{"compound": "Ca2Ru2Al2B", "space_group": "P4/mmm", "method": "r2SCAN", "heat of formation [eV per atom]": -0.48}
{"compound": "alpha-Al₂O₃", "expt.": "formation enthalpy -1675.7 kJ/mol, or -3.4735 eV/atom (α)", "method": "r2SCAN", "heat of formation [eV per atom]": -3.31}
{"compound": "monoclinic MgNi₁₄In₄SbN₄", "space_group": "P2₁/m, No. 11", "method": "revTPSS", "magnetic moment [μ_B/atom]": 0.00}
{"compound": "trigonal In₂Cr₂Ti₄N₅", "space_group": "P-3m1, No. 164", "method": "r2SCAN", "heat of formation [eV per atom]": -1.27}
{"compound": "KBaSiTe3", "space_group": "C2/m", "method": "r2SCAN", "density [g cm⁻³]": 3.88, "energy above the lowest-energy combination of other phases [meV atom⁻¹]": 16, "E_coh [eV per atom]": 3.52}
{"compound": "orthorhombic KNaB₂Te₂O₁₀", "space_group": "Pna2₁, No. 33", "method": "r2SCAN", "clamped-ion permittivity ε∞ computed with the r2SCAN functional": 3.17}
{"compound": "monoclinic Pb₃Er₈Bi₅Te₂₄", "space_group": "Cm, No. 8", "method": "r²SCAN+rVV10", "remark": "4f moments left out", "magnetic moment [μ_B/atom]": 0.00}
{"compound": "RbKLa2S4", "space_group": "Pnma", "method": "HSE06", "calculated energy gap [eV]": 3.49}
{"compound": "monoclinic Ac₂GaN₃(0 1 0) slab", "space_group": "C2/c, No. 15", "method": "DD-RSH-CAM, as a correction to r²SCAN+rVV10", "remark": "about 1.3 eV more on a face of like energy", "ionization energy (IE) calculated with the DD-RSH-CAM hybrid functional [eV]": 2.64, "depth of the DD-RSH-CAM conduction band minimum below the vacuum level [eV]": -0.25}
{"compound": "cubic PdGe₂(2 1 1) slab", "space_group": "Pa-3, No. 205", "method": "r²SCAN+rVV10", "γ_surf [J/m²]": 0.64}
{"compound": "monoclinic Mo₅Os₄Ir₁₅", "space_group": "C2/m, No. 12", "method": "r2SCAN", "compression modulus [GPa]": 373}
{"compound": "orthorhombic Pd₃Pb₃Bi₄(1 0 2) slab", "space_group": "Fmmm, No. 69", "method": "r²SCAN+rVV10", "work function [eV]": 4.11}
{"compound": "Sb2TeSe2", "space_group": "R3m", "method": "HSE06", "calculated Eg (direct) [eV]": 0.65}
{"compound": "monoclinic SrSi₄O₉", "space_group": "C2/m, No. 12", "method": "HSE06", "calculated energy gap [eV]": 6.58}
{"compound": "CsAlTe2", "space_group": "I-42d", "method": "HSE06+D3", "average volume per atom [A^3/atom]": 36.8}
{"compound": "tetragonal Mg₃WN₄", "space_group": "I-42m, No. 121", "method": "HSE06", "heat of formation [eV per atom]": -0.87}
{"compound": "tetragonal RbTlMgSnO₄", "space_group": "I-4, No. 82", "method": "HSE06", "heat of formation [eV per atom]": -1.61}
{"compound": "GaOF", "space_group": "Pna21", "system": "no spin", "method": "r²SCAN+rVV10", "average volume per atom [A^3/atom]": 10.1}
{"compound": "tetragonal HfTe", "space_group": "P4/nmm, No. 129", "method": "r²SCAN+D3", "density [g cm⁻³]": 10.33, "energy above the lowest-energy combination of other phases [meV atom⁻¹]": 11, "electronic density of states at the Fermi level N(EF) [per eV per atom]": 0.55}
{"compound": "Mg2FeTi3N6", "space_group": "C2/m", "method": "r2SCAN", "density [g cm⁻³]": 4.76, "energy above the lowest-energy combination of other phases [meV atom⁻¹]": 21, "E_coh [eV per atom]": 5.62, "electronic density of states at the Fermi level N(EF) [per eV per atom]": 0.13}
{"compound": "monoclinic Mg₂CdTe₃", "space_group": "Cc, No. 9", "method": "HSE06", "calculated Eg (direct) [eV]": 2.71, "calculated band gap including spin-orbit coupling [eV]": 2.42}
{"compound": "triclinic GaNb₇O₁₂", "space_group": "P-1, No. 2", "system": "pH: 7", "method": "a Pourbaix diagram (r²SCAN, with tabulated energies of ions and oxides)", "Pourbaix decomposition energy at pH 7 and 1.23 V [eV per atom]": 1.16, "atomic fraction lost to dissolution or gas evolution at pH 7 and 1.23 V (excluding O and H) [%]": 0.00, "V(O-containing solid products)/V(parent) at pH 7, E = 1.23 V": 1.2}
{"compound": "tetragonal ordered Ni₄Ga₀.₅Al₀.₅", "space_group": "P4/mmm, No. 123", "method": "r2SCAN", "largest atomic magnetic moment [μB]": 0.96, "μ_0M_s [T]": 0.38, "absolute spin polarisation at the Fermi level [%]": 66, "energy of the lowest non-ferromagnetic order relative to the ferromagnetic state [meV per magnetic atom]": 26}
{"compound": "rhombohedral Ti₁₆Ru₁₅Sb", "space_group": "R3m, No. 160", "method": "r2SCAN", "modulus of rigidity [GPa]": 113, "modulus of elasticity in tension [GPa]": 289}